First-principles data

SCAN run on ordered Ba₀.₅Sr₀.₅Hf₀.₅Zr₀.₅O₃ in No. 10 (remark: doubtful) finished: harmonic mean of the directional hole effective masses = 1.260 mₑ
PBEsol run on ordered Ga₀.₇₅Al₀.₂₅As in No. 25 finished: cell length a = 4.010 Å, lattice parameter b = 8.024 Å, lattice parameter c = 5.656 Å, D_calc = 4.889 g/cm^3, average nearest-neighbor distance = 2.452 Å, minimum first-shell coordination distance d_min of As = 2.450 Å
PBEsol run on La₂YAl₃O₉ in No. 65 finished: volume per atom = 10.5 Å³ per atom
PBE run on copper dichloride (CuCl₂), nanosheet, +1.5% uniaxial strain in its plane, at right angles to a shortest lattice vector (remark: doubtful) finished: magnetic moment per atom = 0.04 μB per atom
PBEsol run on ordered Li₀.₅Na₀.₅TaO₃ in No. 146 finished: ΔHf = -2.73 eV atom⁻¹
PBE run on ZrMoNiSi₂ in No. 119 finished: N(E) within ~0.2 eV of EF = 0.737 states/eV per atom, C11 = 163.7 GPa, C12 = 167.5 GPa, C13 = 147.1 GPa, C33 = 262.2 GPa, C44 = 61.11 GPa
PBEsol run on monoclinic lithium metaborate, -0.5% biaxial strain in the (001) plane finished: volume per atom = 9.3 Å³ per atom; vs experimental value: unstrained LiBO2 (P21/c): volume 9.26 Å³/atom (diffraction)
LDA run on Ga4AsP3 in P-43m finished: volume per atom = 20.6 Å³ per atom
LDA run on Mn₂PtNi in No. 47 (remark: doubtful) finished: volume per atom = 11.4 Å³ per atom
MACE-MPA-0+D3(BJ) (machine-learned potential) run on BiSbTe₂ in No. 156, -3.6% biaxial strain in the (0001) plane (remark: without LO-TO splitting) finished: highest optical phonon frequency at Γ = 177 cm-1
MACE-MPA-0 (machine-learned potential) run on A15 Ta₃Ge finished: ΔHf = -0.20 eV atom⁻¹
PBEsol run on rock-salt CsCl in Fm-3m, -2% uniaxial strain along [110] finished: strain energy Es = 0.651 meV per atom, uniaxial stress σ (positive in tension) = -0.247 GPa
revPBE run on NiCuAl2 in P2/m finished: N(E) within ~0.2 eV of EF = 0.359 states/eV per atom, average Fermi velocity = 6.734 10⁵ m/s
PBE run on trisodium antimonide (Na₃Sb) in No. 25 finished: D_calc = 2.739 g/cm^3, average nearest-neighbor distance = 3.284 Å, cell length a = 3.610 Å, lattice parameter b = 5.432 Å, lattice parameter c = 5.896 Å, average Na-site bond length (12 nearest neighbors) = 3.459 Å; vs experimental value: Na3Sb (hexagonal, P63/mmc): density 2.67 g/cm³ (calculated density)
PBE run on ordered Zr₀.₂₅Ti₀.₇₅O₂ in No. 21, +1% uniaxial strain along [010] finished: volume per atom = 12.5 Å³ per atom
PW91 run on ordered Sn₀.₂₅Ge₀.₇₅S₀.₅Se₀.₅ in No. 44, at 2 GPa finished: calculated minimum direct band gap = 0.351 eV
PBE run on CsCl-type iron monoaluminide, -1% uniaxial strain along [001] finished: magnetic moment per atom = 0.37 μB per atom
PBEsol run on Li₇NbO₆ in No. 146, +2% biaxial strain in the (0001) plane finished: out-of-plane strain normal to (0001) = -1.409 %
PBEsol run on Li₂Cd₂NSb in No. 160 finished: volume per atom = 18.1 Å³ per atom
r2SCAN run on ordered Sn₀.₂₅Ge₀.₁₂₅Si₀.₆₂₅ in No. 8 (remark: doubtful: the gap is so narrow that the bands may be crossed or inverted) finished: calculated minimum direct band gap = 0.115 eV
r2SCAN run on HfNbMo2C2 in P3m1 finished: ΔHf = -0.45 eV atom⁻¹
PBE+D3(BJ) run on ZrPtSe4 in P2/c, +1% biaxial strain in the (100) plane, other dimensions held finished: strain energy Es = 1.760 meV per atom, mean in-plane stress (negative in compression) = 1.227 GPa
PBEsol run on Zr2TiN3 in P-3m1, -1% biaxial strain in the (0001) plane finished: volume per atom = 10.9 Å³ per atom
r2SCAN run on Pb2CoHgO4 in P4/mmm (remark: doubtful: it includes the strain energy of another functional's geometry) finished: ΔHf = -0.88 eV atom⁻¹
r2SCAN run on sodium ferrite (NaFeO₂) in No. 12, -1% biaxial strain in the (001) plane finished: magnetic moment per atom = 0.00 μB per atom; vs experimental value: unstrained NaFeO2 (R-3m): saturation moment per atom 1.25 μB (in a saturating field, pulsed-field magnetization to 25 T)
BLYP run on HfWO₄ in No. 7 (remark: doubtful: it includes the strain energy of another functional's geometry) finished: ΔHf = -2.79 eV atom⁻¹
MACE-MPA-0 (machine-learned potential) run on CrB-type yttrium monosilicide, -2.4% biaxial strain in the (100) plane finished: volume per atom = 21.0 Å³ per atom
PBE run on BaCuO2 in Cmcm finished: volume per atom = 17.2 Å³ per atom
PW91 run on SiGe in P63/mmc finished: ΔHf = 0.37 eV atom⁻¹
SevenNet-0 (machine-learned potential) run on Na₂AgCuO₄ in No. 38, +1.5% biaxial strain in the (100) plane, other dimensions held finished: strain energy Es = 1.763 meV per atom, mean in-plane stress (negative in compression) = 1.205 GPa
PBEsol run on InGaAl₄N₆ in No. 156, -0.75% biaxial strain in the (0001) plane finished: harmonic mean of the directional hole effective masses = 0.759 mₑ, strain energy Es = 1.685 meV per atom, mean in-plane stress (negative in compression) = -3.051 GPa
MACE-MPA-0 (machine-learned potential) run on AuCuSn₂ in No. 44, -1.5% uniaxial strain along [010], other dimensions held finished: strain energy Es = 2.005 meV per atom, uniaxial stress σ (positive in tension) = -2.038 GPa